r2SCAN meta-GGA predicts that Cd₄As₃P₅ [P2] has a computed band gap of 0.87 eV.
HSE06 hybrid DFT predicts that Rb₂Ra₂S₂O [Cm] has a mean separation ⟨d⟩ between oxygen and its 6 closest neighbors of 3.017 Å and a mean separation ⟨d⟩ between sulfur and its 6 closest neighbors of 3.242 Å.
HSE06 hybrid DFT predicts that Al5P3AsSb [R3m] (remark: doubtful: it includes the strain energy of another functional's geometry) has a ΔHf of -0.57 eV atom⁻¹.
SevenNet-l3i5 (machine-learned potential) gives Sn₄GeSi₃ [R3m] a bulk modulus K of 58 GPa.
DFT (PBEsol) gives Ni₂Cu₂Ge [P-3m1] a lowest optical-branch frequency at the BZ center (negative for an imaginary mode) of 97.85 cm^-1.
DFT-LDA predicts that KNaTeBr₆ [P312] (remark: doubtful: it includes the strain energy of another functional's geometry) has a ΔHf of -1.19 eV atom⁻¹.
HSE06 hybrid DFT gives Ga3AlP2As2 [Fmm2] a computed band gap of 1.92 eV.
SevenNet-l3i5 (machine-learned potential) gives RbMgCsF₄ [I4mm] a ΔHf of -3.12 eV atom⁻¹.
GFN1-xTB (tight binding) gives Ga₃VO₇ [R3m] (+2% (11-20) biaxial strain, out-of-plane dimension fixed) an elastic strain energy of 6.813 meV per atom and a direction-averaged in-plane stress σip (positive for tension) of 4.390 GPa.
DFT (PBEsol) predicts that Cd3Al2O6 [I4/mmm] (at 6 GPa) has an atomic volume of 10.9 A^3/atom.
HSE06 hybrid DFT predicts that Sc₂YGaN₄ [C2/m] (at the lattice parameters of Sc₂InGaN₄) has a computed min. direct gap of 2.193 eV.
DD-r²SCANH gives gamma-H₂CdO₂ a computed band gap of 5.03 eV. Experiment gives H2CdO2 (P-3m1) a band gap of 4.45 eV (nanostructure, 40 nm, optical absorption).
evGW0@PBEsol gives ZnSe (zinc(II) selenide) [P4₂/mnm] a computed band gap of 2.67 eV. Experiment gives ZnSe (F-43m) a band gap of 2.7 eV (bulk).
DFT (PBEsol) gives PdPtBr₆ [R-3] (remark: doubtful: a missing or small moment may come from starting with too little spin, or none) a ΔHf of -0.38 eV atom⁻¹.
HSE06 hybrid DFT predicts that Ge₂Te₃ [P-31m] has a computed band gap of 0.00 eV.
r2SCAN meta-GGA gives CuIn₄AlSe₈ [P-42m] a lowest optical-branch frequency at the BZ center (negative for an imaginary mode) of 43.01 cm^-1.